Simulation summary

[optB88-vdW] tantalum niobium titanium carbide (Ta4Nb2TiC7) (Cm, monoclinic): average DOS within approximately ±0.4 eV of the Fermi level = 0.351 states/eV per atom
[r2SCAN+SOC] YbPt2B (P6222), neutral Yb vacancy, 36-atom cell (remark: doubtful: the average over energy may be far from the value at the Fermi level itself, and can even change the other way): average DOS within approximately ±0.4 eV of the Fermi level = 2.536 states/eV per atom
[HISS] Ca-Pd-Sn compound Ca3Pd4Sn2 (C2/m, monoclinic), (010) surface, t_film = 9.0 Å (remark: doubtful: it includes the strain energy of another functional's geometry): surface energy σ = 1.03 J/m2
[HISS] purple plague (AuAl2), tin on the gold site, 1/16 substitution (remark: doubtful): average DOS within approximately ±0.4 eV of the Fermi level = 0.251 states/eV per atom
[DFT-PBEsol] CoAsTe (P213, cubic): Voigt–Reuss–Hill shear modulus = 90.51 GPa, Young's modulus (Voigt–Reuss–Hill average) = 219.8 GPa, C11 = 289.7 GPa, C12 = 47.54 GPa, C44 = 74.38 GPa
[rMS-RPBEl] AuTi4C2As (P-6m2, hexagonal), copper on the gold site, 1/4 substitution: average DOS within approximately ±0.4 eV of the Fermi level = 0.622 states/eV per atom
[SOGGA11-X] AlKSiO4 (I-4, tetragonal), neutral silicon self-interstitial, simulation box of 28 atoms: calculated energy of the lowest unoccupied state relative to the highest occupied state = 3.874 eV, total magnetization of the cell = 2 μ_B, largest local magnetic moment (spin contribution) = 0.566 μ_B
[DFT-PBEsol] Pt-In compound Pt3In2 (P63/mmc, hexagonal), calcium on the platinum site, 1/24 substitution: average DOS within approximately ±0.4 eV of the Fermi level = 0.262 states/eV per atom
[rev-vdW-DF2] 2H-tin(IV) sulfide, bismuth on the tin site, 1/9 substitution: ΔE_sub = 1.26 eV
[DFT (LDA)] Zn5HgS4Te2 (R3, rhombohedral), chlorine on the sulfur site (site 1 of 2), 1/8 substitution (remark: doubtful: it includes the strain energy of another functional's geometry): ΔE_sub = 0.58 eV
[DFT-PBEsol] Ag-Cu compound AgCu5 (Cmmm, orthorhombic), (010) surface, t_film = 21.9 Å: electron work function = 4.55 eV
[DFT-PBEsol] Ba6IrO2 (C2/m): K0 = 12 GPa
[DFT-HSE06] Sb2AsS2 (C2/m), Ni substituting for Sb (3-fold site), 1 in 12 (remark: doubtful: a hybrid seldom loses a moment, so this one has probably kept a false state from its start): calculated energy of the lowest unoccupied state relative to the highest occupied state = 0.000 eV, total magnetization of the cell = 0.000 μ_B, largest local magnetic moment (spin contribution) = 0.000 μ_B
[DFT-r2SCAN] In2GaPAs2 (P1), S substituting for P, 1 in 6: calculated widest gap in the density of states around EF = 0.461 eV, calculated energy of the lowest unoccupied state relative to the highest occupied state = 0.000 eV
[MS-PBEl] Mg2Zn5O7 (Imm2): calculated widest gap in the density of states around EF = 1.336 eV, calculated energy of the lowest unoccupied state relative to the highest occupied state = 1.336 eV
[DFT-r2SCAN] uranium diarsenide (UAs2) (Pnma, orthorhombic): volume per atom = 22.2 Å³ per atom; vs measured: UAs2 (P4/nmm): volume 21.15 Å³/atom (diffraction)
[DFT-r2SCAN] K3H2Cl (P-3m1, trigonal): C44 = 12.29 GPa, polycrystalline Poisson's ratio ν (Hill average) = 0.226, longitudinal sound velocity vl (polycrystalline) = 4.136 km/s, isotropic aggregate VS = 2.462 km/s, Debye temperature from elastic constants = 274.8 K
[DFT (LDA)] LaZrPd2 (P4/mmm), (110) surface, 9.5 Å film: electron work function = 3.31 eV
[DFT-PBEsol] Nb4AlC2P (P-6m2), (11-20) surface, 6.4 Å film: electron work function = 3.80 eV
[DFT-PBEsol] delafossite ScCuO2 (R-3m), Ta substituting for Sc, 1 in 7 (remark: doubtful): total magnetization of the cell = 0.443 μ_B, largest local magnetic moment (spin contribution) = 0.272 μ_B
[DFT-PBEsol] Y-Pd-Cu-Ga compound Y2PdCu3Ga4 (C222, orthorhombic), zinc on the gallium site (site 3 of 3), 1/12 substitution: average DOS within approximately ±0.4 eV of the Fermi level = 0.502 states/eV per atom
[MACE-MPA-0 (machine-learned potential)] ScPd6Sn2 (P-62m), neutral Sc-on-Pd antisite (13-fold site), 27-atom cell, from the pure elements: E_form = -0.72 eV
[HSE06+D3(BJ)] NiSeS (R-3m, rhombohedral) (remark: doubtful: it includes the strain energy of another functional's geometry): E_f = -0.34 eV atom⁻¹
[MACE-MPA-0 (machine-learned potential)] Co-Ni-Cu compound CoNi3Cu4 (R3m, rhombohedral): C44 = 57.70 GPa, polycrystalline Poisson's ratio ν (Hill average) = 0.310, longitudinal sound velocity vl (polycrystalline) = 5.401 km/s, isotropic aggregate VS = 2.834 km/s, Debye temperature from elastic constants = 419.6 K
[SevenNet-l3i5 (machine-learned potential)] manganese titanium sulfide (Mn2TiS4) (C2/m, monoclinic): Voigt–Reuss–Hill shear modulus = 47.38 GPa, Young's modulus (Voigt–Reuss–Hill average) = 115.0 GPa, polycrystalline Poisson's ratio ν (Hill average) = 0.214, longitudinal sound velocity vl (polycrystalline) = 5.467 km/s, isotropic aggregate VS = 3.297 km/s, Debye temperature from elastic constants = 434.7 K
[DFT-r2SCAN] La14InAl (P4/mmm), neutral In-on-La antisite (site 3 of 5), 32-atom cell: average DOS within approximately ±0.4 eV of the Fermi level = 1.317 states/eV per atom
[DFT-HSE06] Hg3MgSe2Te2 (Pmm2, orthorhombic), aluminum on the mercury site (next to 2 Se and 2 Te), 1/12 substitution (remark: doubtful: it includes the strain energy of another functional's geometry): ΔE_sub = -0.38 eV
[DFT-r2SCAN] MnCu4In (P63mc): unit-cell parameter a = 4.913 Å, unit-cell edge length c = 7.883 Å
[rev-vdW-DF2] Ta-Ru compound Ta4Ru (I4/m, tetragonal), (110) surface, t_film = 15.3 Å: average DOS within approximately ±0.2 eV of the Fermi level = 0.970 states/eV per atom
[AM05] FeSi-type RuGe, cadmium on the ruthenium site, 1/16 substitution: calculated energy of the lowest unoccupied state relative to the highest occupied state = 0.000 eV
[DFT-r2SCAN] yttrium scandium nitride (YSc5N6) (P4/mmm, tetragonal), neutral missing scandium atom (site 2 of 3), simulation box of 48 atoms (remark: doubtful: the moment doesn't fit the electron count, so bands are partly filled on this k-mesh): total magnetization of the cell = 1.349 μ_B, largest local magnetic moment (spin contribution) = 0.228 μ_B
[DFT-HSE06] SrMg2As2 (P-3m1), (11-20) surface, 4.4 Å film: electron affinity (EA) = 2.67 eV